## InPtLa (P-62m)
r2SCAN+SOC results
theoretical E_gap: 0.00 eV
experiment: band gap = 0 eV (a metal, no gap)

## Al2PAs (11-20) surface (R3m), 11.8 Å thin film
HSEsol results
valence band maximum below the vacuum level: 6.01 eV

## Ge4Si3 (Cm), neutral antisite Ge on the Si sublattice (site 6 of 6), 42-atom supercell
DFT (PBEsol) results
avg. 1NN radial relaxation around the defect (+ outward, − inward): 0.040 Å
maximum host-atom displacement Δr_max: 0.046 Å

## In3PAsSb (P3m1), (11-20) surface, 8.7 Å film
HSE03 results
E_vac − E_CBM: 3.77 eV

## Mo2SeTe3 (P3m1), neutral Te vacancy (site 2 of 3), pure-element reservoirs, 24-atom supercell
DFT (LDA) results
remark: doubtful: it includes the strain energy of another functional's geometry
defect formation energy: 3.13 eV

## SiGeC2 (P-4m2)
DFT (PBEsol) results
density: 4.668 g/cm³
average nearest-neighbour interatomic distance: 1.915 Å
average bond length from Si to its 4 closest atoms: 1.898 Å
average bond length from Ge to its 4 closest atoms: 1.966 Å

## NbTaO5 (Pm), Zr replacing Ta, on 1 of 4 sublattice sites
DFT (PBEsol) results
unit-cell edge length a: 3.862 Å
unit-cell edge length b: 3.868 Å
c lattice constant: 6.867 Å
average distance from the dopant site to its 6 nearest neighbors: 2.078 Å
lattice volume change on a per-atom basis: 1.416 %

## MgZnSiGeO6 (R3)
DFT (PBEsol) results
remark: doubtful
hole effective mass m_h* harmonically averaged over directions: 2.696 m0

## SnO2 (100) surface (I-4), 10.0 Å thin film
DFT (r2SCAN) results
E_vac − E_CBM: 6.06 eV
experiment: SnO2 (P42/mnm): electron affinity = 4.8 eV

## CaSiGe (11-20) surface (R3m), 7.8 Å thin film
DFT (r2SCAN) results
surface energy: 1.04 J/m²

## W2S3Se (P-3m1), Nb replacing W (next to 3 S and 3 Se), x_Nb = 8.33%
DFT (LDA) results
theoretical maximum gap around the Fermi energy: 0.451 eV
theoretical energy gap between occupied and unoccupied states: 0.000 eV

## CoMnGe (11-20) surface (P63/mmc), 4.0 Å thin film
DFT (LDA) results
magnetic moment: 1.41 μB per atom

## SiCO4 (C2221), N replacing O (site 1 of 2), x_N = 12.5%
DFT (PBEsol) results
net μ_spin per cell: 1 μ_B
maximum site-projected spin moment: 0.795 μ_B

## B20 CoGe (001) surface (P213), 9.3 Å thin film
DFT (PBE) results
workfunction: 4.47 eV

## WFeCo2P2 (Pmn21)
MACE-MPA-0 (machine-learned potential) results
bulk modulus B_0: 209 GPa

## FeNi (Cmmm)
PET-OMat-S (machine-learned potential) results
volume per atom: 11.2 Å³ per atom
experiment: FeNi (P4/mmm): volume = 11.49 Å³/atom (diffraction)

## cubic perovskite TiSrO3, Bi replacing Sr, on 1 of 8 sublattice sites
RPBE results
remark: doubtful: it includes the strain energy of another functional's geometry
energy of substitution: 5.58 eV

## NiCo3Si8 (C2/m), neutral Co vacancy (site 2 of 2), pure-element reservoirs, 36-atom supercell
PET-OMat-S (machine-learned potential) results
defect formation energy: 2.29 eV

## Hf2Ge, (101) slab, thickness ~8 Å, Li replacing the outermost Hf atoms
DFT (PBEsol) results
workfunction: 3.81 eV

## Ge3Si7 (R3m), neutral Si vacancy (site 4 of 7), 40-atom cell
DFT (PBEsol) results
avg. 1NN radial relaxation around the defect (+ outward, − inward): -0.520 Å
maximum host-atom displacement Δr_max: 1.527 Å

## A-La2O3 (11-20) surface, 3.9 Å thin film
DFT (PBE) results
E_vac − E_CBM: 1.34 eV
experiment: La2O3 (P-3m1): electron affinity = 1.9 eV

## GeSiO4 (C2221), (110) surface, 10.0 Å film
DFT (r2SCAN) results
valence band maximum below the vacuum level: 8.38 eV

## BN, Ge replacing N in a sheet, on 1 of 16 sublattice sites
PBEsol+D3(BJ) results
valence band maximum below the vacuum level: 5.25 eV

## CuAu-type PtNi (110) surface, 13.3 Å thin film
vdW-DF-cx results
magnetic moment: 0.53 μB per atom

## CuSr2O4 (001) surface (I4/mmm), 12.4 Å thin film
PBE+D3(BJ) results
remark: doubtful
average DOS within approximately ±0.2 eV of the Fermi level: 0.414 states/eV per atom

## Cd3ZnHfSrSb4 (Pm)
MACE-MPA-0 (machine-learned potential) results
volume per atom: 26.8 Å³ per atom

## wurtzite ZnS (P63mc)
PET-OMAD-S (machine-learned potential) results
formation energy: -0.83 eV atom⁻¹
experiment: ZnS (F-43m): formation enthalpy = -206 kJ/mol (298 K, thermochemical tables)

## SnCdSb2 (P3m1)
PET-OMat-S (machine-learned potential) results
G_H: 12.28 GPa
Hill-averaged Young's modulus: 33.02 GPa
second-order elastic constant C11: 56.67 GPa
second-order elastic constant C12: 37.27 GPa
second-order elastic constant C13: 17.88 GPa
second-order elastic constant C33: 60.17 GPa

## Janus SnSSe (P3m1)
r2SCAN+D3(BJ) results
unit-cell edge length a: 3.742 Å
c lattice constant: 6.090 Å

## GaSc2N3 (Immm)
revTPSS results
theoretical E_gap: 0.85 eV

## Mo4SeS5Te2, 2D sheet
DFT (LDA) results
mixing enthalpy ΔH_mix with respect to Mo2S3Te and Mo2Se3Te in the same 2D structure: 2.864 meV/atom

## alumotantite (TaAlO4), (010) surface, 5.6 Å thin film
DFT (PBE) results
remark: doubtful: it includes the strain energy of another functional's geometry
surface energy: 0.79 J/m²